{"compound": "bismuth monotelluride", "space_group": "Fm3̄m", "system": "biaxially strained by +0.5% in the (110) plane", "method": "DFT (LDA)", "remark": "without LO-TO splitting", "highest optical phonon frequency at Γ [cm-1]": 108, "lab value": "BiTe (P-3m1): highest zone-centre phonon = 128 cm⁻¹ (film, Raman at room temperature)"}
{"compound": "Nb₅C₆", "space_group": "P6₃/mcm", "method": "PET-OMat-S (machine-learned potential)", "remark": "without LO-TO splitting", "highest optical phonon frequency at Γ [cm-1]": 679}
{"compound": "ordered Ta₀.₅Nb₀.₅P", "space_group": "Imm2", "system": "biaxially strained by -2.4% in the (010) plane", "method": "SevenNet-0 (machine-learned potential)", "remark": "without LO-TO splitting", "highest optical phonon frequency at Γ [cm-1]": 333}
{"compound": "ordered Si₀.₅Ge₀.₅", "space_group": "P6̄m2", "method": "GFN1-xTB (tight binding)", "remark": "without LO-TO splitting", "highest optical phonon frequency at Γ [cm-1]": 380, "lab value": "Si0.5Ge0.5 (diamond-type random alloy, Fd-3m): highest zone-centre phonon = 490 cm⁻¹ (film, 300 K, Raman scattering)"}
{"compound": "TeSe", "space_group": "P3₂21", "system": "biaxially strained by -1.6% in the (0001) plane", "method": "DFT (LDA)", "remark": "without LO-TO splitting", "highest optical phonon frequency at Γ [cm-1]": 182}
{"compound": "PtSe2", "system": "sheet, on the lattice of ZrSe2", "method": "DFT-PBEsol", "remark": "without LO-TO splitting", "highest optical phonon frequency at Γ [cm-1]": 230}
{"compound": "ordered AlP₀.₅Sb₀.₅", "space_group": "R3m", "system": "biaxially strained by -2.4% in the (112̄0) plane", "method": "DFT-PBEsol", "remark": "without LO-TO splitting", "highest optical phonon frequency at Γ [cm-1]": 434}
{"compound": "Ni₂AsI", "space_group": "R3m", "method": "DFT-PBE", "remark": "without LO-TO splitting", "highest optical phonon frequency at Γ [cm-1]": 265}
{"compound": "cadmium(II) fluoride", "system": "free-standing 2D crystal", "method": "DFT-PBE", "remark": "without LO-TO splitting", "highest optical phonon frequency at Γ [cm-1]": 306}
{"compound": "Ga2AlBAs4", "space_group": "P3m1", "system": "-4.5% uniaxial strain along [1-100]", "method": "PET-OMAD-S (machine-learned potential)", "remark": "without LO-TO splitting", "highest optical phonon frequency at Γ [cm-1]": 602}
{"compound": "cubic SZO", "space_group": "Pm3̄m", "method": "DFT-PBEsol", "remark": "without LO-TO splitting", "highest optical phonon frequency at Γ [cm-1]": 567}
{"compound": "IrPt3Si4", "space_group": "Pm", "method": "PET-MAD-S 1.6 (machine-learned potential)", "remark": "without LO-TO splitting", "highest optical phonon frequency at Γ [cm-1]": 405}
{"compound": "PbVCs₂I₆", "space_group": "Fm3̄m", "method": "revPBE", "remark": "without LO-TO splitting", "highest optical phonon frequency at Γ [cm-1]": 158}
{"compound": "MoTi", "space_group": "Cmmm", "system": "uniaxial strain ε = +3% along [001]", "method": "MACE-MPA-0 (machine-learned potential)", "remark": "without LO-TO splitting", "highest optical phonon frequency at Γ [cm-1]": 218}
{"compound": "Mo₂W₃HfN₆", "space_group": "P3̄m1", "method": "MACE-MPA-0 (machine-learned potential)", "remark": "without LO-TO splitting", "highest optical phonon frequency at Γ [cm-1]": 601}
{"compound": "InF3", "space_group": "R-3c", "system": "at 15 GPa", "method": "AM05", "remark": "without LO-TO splitting", "highest optical phonon frequency at Γ [cm-1]": 599}